LDA run on monoclinic InTlN2 (Cm, monoclinic) finished: volume = 16.2 Å³/atom
EAM (force field) run on tetragonal PdNi (P4/nmm, tetragonal) finished: shear modulus (Hill average) = 51.32 GPa, Young's modulus (Hill average) = 139.0 GPa, elastic constant C11 = 241.5 GPa, elastic constant C12 = 96.80 GPa, elastic constant C13 = 142.5 GPa, elastic constant C33 = 187.4 GPa
GGA-PBE run on δ′-NbN (P6_3/mmc, hexagonal), biaxial ε∥ = +1%, (0001) plane finished: theoretical band gap = 0.00 eV; vs measured: unstrained NbN (phase not stated): band gap = 0 eV (a metal, no gap)
SevenNet-l3i5 (machine-learned potential) run on trigonal InGaAsBi (P3m1, trigonal) finished: lowest optical phonon at the zone centre (negative if imaginary) = 40.73 cm⁻¹
WC run on β-SbO2 (C2/c) (remark: doubtful: it includes the strain energy of another functional's geometry) finished: energy of formation = -1.43 eV/atom; vs measured: Sb2O4 (phase not stated): formation enthalpy = -213 kcal/mol (298 K)
GGA-PBE run on orthorhombic VScMg2 (Pmmm, orthorhombic), treated as non-magnetic finished: lattice constant a = 4.251 Å, lattice constant b = 4.250 Å, lattice constant c = 4.400 Å, density = 3.019 g/cm³, mean distance to the nearest neighbour = 3.006 Å
B3PW91 run on zinc-blende PbTe finished: theoretical smallest direct gap = 1.765 eV; vs measured: PbTe (rocksalt, Fm-3m): smallest direct gap = 0.32 eV (300 K)
GGA-PBE run on monoclinic V3In3N8 (Pm, monoclinic) (remark: doubtful) finished: energy of formation = -0.23 eV/atom
r²SCAN run on monoclinic ordered Hf0.25Ti0.75Si (P2_1/m, monoclinic), -1.5% uniaxial strain parallel to [100] finished: lattice constant a = 4.983 Å, lattice constant b = 3.678 Å, lattice constant c = 13.28 Å, density = 5.928 g/cm³, mean distance to the nearest neighbour = 2.491 Å, shortest distance from Ti to its first shell of neighbours = 2.558 Å
GGA-PBE run on orthorhombic ordered Sn0.25Ge0.25Si0.5O2 (Cmm2, orthorhombic), -1% uniaxial strain parallel to [100] finished: energy relative to the unstrained cell = 1.359 meV/atom, uniaxial stress, positive in tension = -4.071 GPa
PET-OMat-S (machine-learned potential) run on trigonal ordered Cd0.5Hg0.5S0.75Se0.25 (P3m1, trigonal), biaxial ε∥ = -2%, (10-10) plane finished: lowest optical phonon at the zone centre (negative if imaginary) = 22.29 cm⁻¹
PBE+D3 run on Ga5PSb4 (R3m) (remark: doubtful) finished: density of states within about 0.2 eV of the Fermi level = 0.040 states/eV per atom
GGA-PBEsol run on tetragonal ZrFe2PbO6 (P4/mmm, tetragonal), pressurized to 6 GPa finished: density of states within about 0.2 eV of the Fermi level = 0.545 states/eV per atom, largest spin moment on one atom = 1.634 μB
PBE+D3(BJ) run on trigonal GaIn5Se5S (P3m1, trigonal), -1.5% uniaxial strain parallel to [1-100] finished: volume = 27.8 Å³/atom
PET-MAD-S 1.6 (machine-learned potential) run on rhombohedral Pd4Y3 (R-3, rhombohedral), +4.5% uniaxial strain parallel to [0001] finished: energy relative to the unstrained cell = 9.551 meV/atom, uniaxial stress, positive in tension = 3.188 GPa
GGA-PBEsol run on hexagonal CdAg3 (P6_3/mmc, hexagonal), +1% uniaxial strain parallel to [11-20] finished: theoretical band gap = 0.00 eV
GGA-PBEsol run on trigonal NbTiCrN3 (P-3m1, trigonal), P-3m1 configuration, 0% heteroatomic pairs finished: volume = 9.4 Å³/atom
LDA run on rock-salt PbSe (Fm-3m), +3% uniaxial strain along [110] finished: volume = 27.7 Å³/atom; vs measured: unstrained PbSe (Fm-3m): volume = 28.45 Å³/atom (120 K, diffraction)
GGA-PBEsol run on K2Sn2CS (P3m1) (remark: doubtful: it includes the strain energy of another functional's geometry) finished: energy of formation = 0.04 eV/atom
rSCAN run on orthorhombic WVZr (Imma, orthorhombic), biaxial ε∥ = +2.4%, (010) plane finished: density of states within about 0.2 eV of the Fermi level = 1.240 states/eV per atom
SevenNet-l3i5 (machine-learned potential) run on monoclinic TiSiO4 (P2, monoclinic), +3% uniaxial strain parallel to [001] finished: lowest optical phonon at the zone centre (negative if imaginary) = 28.36 cm⁻¹
LDA run on trigonal GeBi4Te7 (P-3m1, trigonal), [11-20]–[1-100] shear strain: +4.5% finished: theoretical smallest direct gap = 0.259 eV; vs measured: unstrained GeBi4Te7 (P-3m1): band gap = 0.21 eV (electrical resistivity)
GGA-PBEsol run on orthorhombic CuCoNb (Imma, orthorhombic), biaxial ε∥ = -1.6%, (001) plane finished: density of states within about 0.2 eV of the Fermi level = 1.268 states/eV per atom, largest spin moment on one atom = 0.006 μB, energy relative to the unstrained cell = 6.777 meV/atom, mean in-plane stress, positive in tension = -5.415 GPa
GGA-PBE run on trigonal ordered Mg0.5Zn0.5O (P3m1, trigonal), -1% uniaxial strain parallel to [1-100] (remark: without LO-TO splitting) finished: top optical phonon = 518 cm-1
PBE+U run on HoCrTeO6 (P-31c) finished: energy of formation = -2.55 eV/atom
r²SCAN run on MoReSe4 (P-6m2) (remark: doubtful: it includes the strain energy of another functional's geometry) finished: energy of formation = -0.41 eV/atom
r2SCAN+rVV10 run on Ta2NbN3 (P-6) (remark: doubtful) finished: density of states within about 0.2 eV of the Fermi level = 0.091 states/eV per atom
PET-MAD-S 1.6 (machine-learned potential) run on rhombohedral ordered In0.75Al0.25P0.5As0.5 (R3m, rhombohedral), -0.75% uniaxial strain parallel to [1-100] finished: volume = 25.6 Å³/atom
GGA-PBEsol run on rock-salt YSe (Fm-3m), at 1 GPa finished: density of states within about 0.2 eV of the Fermi level = 0.487 states/eV per atom, mean Fermi velocity = 8.603 10⁵ m/s, melting point = 2391 K; vs measured: YSe (Fm-3m) at ambient pressure: melting point = 2390 K (polycrystal, visual polythermal analysis)
HSEsol run on monoclinic Bi3Sb (Pm, monoclinic), +2.25% uniaxial strain parallel to [001] finished: theoretical band gap = 0.00 eV
SevenNet-l3i5 (machine-learned potential) run on trigonal ordered Sn0.125Si0.875C (P3m1, trigonal) finished: volume = 11.2 Å³/atom
PET-OMat-S (machine-learned potential) run on NiIn3 (Pm-3m) (remark: without LO-TO splitting) finished: top optical phonon = 152 cm-1